First-principles data

Al4TeSeS2 in P3m1 by PBE+D3(BJ) → volume 24.2 Å³ per atom
TiNbSi2 in Fm-3m by MACE-MPA-0 (machine-learned potential) → formation energy -0.28 eV per atom
KBa4Sb3O in I4/mcm by SevenNet-0 (machine-learned potential) → volume 37.3 Å³ per atom
SnCdO2, isolated sheet by PBE → formation energy -0.93 eV per atom
LaB3C3 in R3m by LDA → density of states within about 0.2 eV of the Fermi level 0.221 states/eV per atom
PbSi3C4 in Pmm2 by GW (G0W0 from PBE) → calculated smallest direct gap 1.746 eV
SiGeO4 in Cmmm by revPBE → formation energy -1.81 eV per atom
WSSe in R3m by PBE (remark: doubtful: it includes the strain energy of another functional's geometry) → formation energy -0.68 eV per atom
ScAlN2 in P3m1, at 9 GPa by LDA → mean electronic relative permittivity 5.922
fluorite-type CoSi2 in Fm-3m by SCAN (remark: without LO-TO splitting) → highest zone-center phonon 349 cm⁻¹
CdHfMoO6 in P312 by r2SCAN → hole mass (harmonic mean over directions) 1.169 m_e
HgZn3Se4 in P3m1 by PBE (remark: without LO-TO splitting) → highest zone-center phonon 220 cm⁻¹
C15 Au2Bi by rVV10 → volume 22.5 Å³ per atom; vs expt.: volume = 20.87 Å³/atom (diffraction)
TaOs2Al in Fm-3m by LDA → formation energy -0.53 eV per atom
LiY2Al in Fm-3m by PBEsol → volume 23.6 Å³ per atom
ScIn2AlO6 in R3 by PBE → electron effective mass 0.30 electron masses